First-principles data

When Na6CdSn2 (C2/m) (-2% biaxial strain in the (100) plane) is calculated with DFT-r2SCAN, the lattice parameter a is 10.35 Å, the cell length b is 5.347 Å, the c is 9.168 Å, the volumetric mass density is 3.209 g cm⁻³, the mean distance to the closest neighbouring atom is 3.014 Å and the shortest Na–neighbor distance in the first coordination shell is 3.120 Å. When PbHgTe₂ (C2/m, No. 12) is calculated with DFT-r2SCAN, the lattice parameter a is 14.84 Å, the cell length b is 4.473 Å, the c is 7.696 Å, the volumetric mass density is 8.735 g cm⁻³, the mean distance to the closest neighbouring atom is 3.121 Å and the conventional unit cell angle β is 99.29 degrees. When In₄NPSb₂ (R3m, No. 160) ((0001)-plane biaxial strain: +1.5%) is calculated with DFT-r2SCAN, the lattice parameter a is 4.299 Å, the c is 42.05 Å, the volumetric mass density is 5.535 g cm⁻³, the mean distance to the closest neighbouring atom is 2.518 Å, the shortest N–neighbor distance in the first coordination shell is 2.158 Å and the maximum first-shell bond length around nitrogen is 2.158 Å. When In₃Ga₃N₅As (P3m1, No. 156) is calculated with DFT-r2SCAN, the lattice parameter a is 3.490 Å, the c is 17.33 Å, the volumetric mass density is 6.347 g cm⁻³ and the mean distance to the closest neighbouring atom is 2.074 Å. When MgHg₃S₂Se₂ (R3m, No. 160) ((0001)-plane biaxial strain: +2%) is calculated with DFT-r2SCAN, the lattice parameter a is 4.338 Å, the c is 40.59 Å, the volumetric mass density is 6.388 g cm⁻³, the mean distance to the closest neighbouring atom is 2.579 Å, the shortest Hg–neighbor distance in the first coordination shell is 2.588 Å and the maximum first-shell bond length around mercury is 2.701 Å. When C7H5Br2NO2 (P-1) is measured, a = 4.259, b = 8.674, c = 12.083 Å (single crystal, 293 K, single-crystal X-ray diffraction, on the paper's own axes). When C₇H₅Br₂NO₂ (P1̄, No. 2) (under 1.5 GPa pressure) is calculated with HSE06+D3, the lattice parameter a is 4.259 Å, the cell length b is 8.489 Å, the c is 11.38 Å, the volumetric mass density is 2.543 g cm⁻³, the mean distance to the closest neighbouring atom is 1.234 Å and the shortest N–neighbor distance in the first coordination shell is 1.277 Å. We ran DFT-r2SCAN on AlB₂N₂P (P3m1, No. 156) and found that its lattice parameter a is 2.987 Å, its c is 7.315 Å, its volumetric mass density is 3.160 g cm⁻³ and its mean distance to the closest neighbouring atom is 1.747 Å. Measurements on La2O2S (P-3m1) find a = 4.049, c = 6.939 Å (diffraction) and a density of 5.77 g/cm³. We ran DFT-r2SCAN on hexagonal La₂O₂S and found that its lattice parameter a is 4.054 Å, its c is 6.955 Å, its volumetric mass density is 5.734 g cm⁻³, its mean distance to the closest neighbouring atom is 2.541 Å, its shortest La–neighbor distance in the first coordination shell is 2.415 Å and its maximum first-shell bond length around lanthanum is 2.426 Å. When Li3SbS3 (R-3) (-1% biaxial strain in the (0001) plane) is calculated with DFT-r2SCAN, the lattice parameter a is 7.039 Å, the c is 20.18 Å, the volumetric mass density is 2.748 g cm⁻³, the mean distance to the closest neighbouring atom is 2.454 Å, the shortest S–neighbor distance in the first coordination shell is 2.445 Å and the maximum first-shell bond length around sulfur is 2.506 Å. We ran DFT-PBEsol on CrV₂MoO₆ (R3, No. 146) ((0001)-plane biaxial strain: -2.4%) and found that its lattice parameter a is 4.621 Å, its c is 15.14 Å, its volumetric mass density is 6.153 g cm⁻³, its mean distance to the closest neighbouring atom is 1.938 Å, its shortest Cr–neighbor distance in the first coordination shell is 1.921 Å and its maximum first-shell bond length around chromium is 1.979 Å. Measurements on ZrS2 (hexagonal, P-3m1) find a density of 3.82 g/cm³ (298 K). We ran r2SCAN+D3(BJ) on ZrS₂ (R3̄m, No. 166) and found that its lattice parameter a is 3.672 Å, its c is 35.40 Å, its volumetric mass density is 3.744 g cm⁻³ and its mean distance to the closest neighbouring atom is 2.563 Å. When Cd₂MgSSe₂ (P3̄m1, No. 164) is calculated with DFT-PBEsol, the lattice parameter a is 3.895 Å, the c is 9.517 Å, the volumetric mass density is 5.832 g cm⁻³ and the mean distance to the closest neighbouring atom is 2.728 Å. In experiments on Sr2RuO4 (I4/mmm) at ambient pressure, a = 3.887, c = 12.747 Å (diffraction). In experiments on Sr2RuO4 (K2NiF4 type, I4/mmm) at ambient pressure, the density is 5.911 g/cm³. When Sr₂RuO₄ (I4/mmm, No. 139) (under 15 GPa pressure) is calculated with DFT-r2SCAN, the lattice parameter a is 3.759 Å, the c is 12.42 Å, the volumetric mass density is 6.438 g cm⁻³ and the mean distance to the closest neighbouring atom is 2.056 Å. We ran r2SCAN+D3(BJ) on LiYI₄ (P2/m, No. 10) and found that its lattice parameter a is 7.371 Å, its cell length b is 4.311 Å, its c is 7.385 Å, its volumetric mass density is 4.507 g cm⁻³ and its mean distance to the closest neighbouring atom is 3.002 Å. In the lab, Sr2FeO4 (I4/mmm) shows a = 3.846, c = 12.374 Å (1.8 K, neutron powder diffraction). We ran DFT-PBEsol on Ruddlesden-Popper Sr₂FeO₄ (all spins aligned parallel) and found that its lattice parameter a is 3.796 Å, its c is 12.30 Å, its volumetric mass density is 5.528 g cm⁻³ and its mean distance to the closest neighbouring atom is 2.071 Å. When Zr5WZn2 (I4/mmm) (-2% biaxial strain in the (110) plane) is calculated with DFT-r2SCAN, the lattice parameter a is 4.919 Å, the c is 12.86 Å, the volumetric mass density is 8.237 g cm⁻³, the mean distance to the closest neighbouring atom is 2.926 Å, the shortest Zn–neighbor distance in the first coordination shell is 2.917 Å and the maximum first-shell bond length around zinc is 3.573 Å. When Zn4SSe2Te (R3m) is calculated with DFT-r2SCAN, the lattice parameter a is 4.041 Å, the c is 39.56 Å, the volumetric mass density is 5.157 g cm⁻³ and the mean distance to the closest neighbouring atom is 2.432 Å. When Zn3P2O8 (monoclinic) is measured, the density is 4 g/cm³ (288 K). We ran DFT-HSE06 on Zn₃P₂O₈ (P1̄, No. 2) and found that its lattice parameter a is 4.956 Å, its cell length b is 5.182 Å, its c is 6.561 Å, its volumetric mass density is 4.316 g cm⁻³, its mean distance to the closest neighbouring atom is 1.633 Å and its shortest P–neighbor distance in the first coordination shell is 1.519 Å. We ran DFT-PBEsol on an atomically thin sheet of InSbGeTe₄ and found that its lattice parameter a is 4.219 Å, its mean distance to the closest neighbouring atom is 2.929 Å and its thickness excluding van der Waals radii is 10.49 Å. When C₄H₅BrClN₃ (P1̄, No. 2) ((001)-plane biaxial strain: +3%) is calculated with HSE06+D3, the lattice parameter a is 6.043 Å, the cell length b is 7.536 Å, the c is 8.229 Å, the volumetric mass density is 1.982 g cm⁻³, the mean distance to the closest neighbouring atom is 1.236 Å and the shortest Br–neighbor distance in the first coordination shell is 1.869 Å. We ran r2SCAN+rVV10 on GeSb₄Se₇ (P3̄m1, No. 164) (under 8 GPa pressure) and found that its lattice parameter a is 3.889 Å, its c is 21.10 Å, its volumetric mass density is 6.682 g cm⁻³, its mean distance to the closest neighbouring atom is 2.744 Å, its shortest Sb–neighbor distance in the first coordination shell is 2.735 Å and its maximum first-shell bond length around antimony is 2.904 Å. Experiment gives SnSe (Pnma) a = 11.497, b = 4.151, c = 4.452 Å (powder XRD, on the paper's own axes) and a density of 6.179 g/cm³ (orthorhombic, 300 K). We ran r2SCAN+rVV10 on α-SnSe (Pnma) and found that its lattice parameter a is 11.60 Å, its cell length b is 4.131 Å, its c is 4.573 Å, its volumetric mass density is 5.994 g cm⁻³, its mean distance to the closest neighbouring atom is 2.756 Å and its shortest Se–neighbor distance in the first coordination shell is 2.756 Å. When Fr₂PtF₅ (P4/mmm, No. 123) is calculated with DFT-r2SCAN, the lattice parameter a is 6.484 Å, the c is 4.455 Å, the volumetric mass density is 6.527 g cm⁻³ and the mean distance to the closest neighbouring atom is 2.325 Å. When CrZn3Se4 (P-43m) (spins ferromagnetic) is calculated with DFT-PBEsol, the lattice parameter a is 5.629 Å, the volumetric mass density is 5.252 g cm⁻³ and the mean distance to the closest neighbouring atom is 2.477 Å.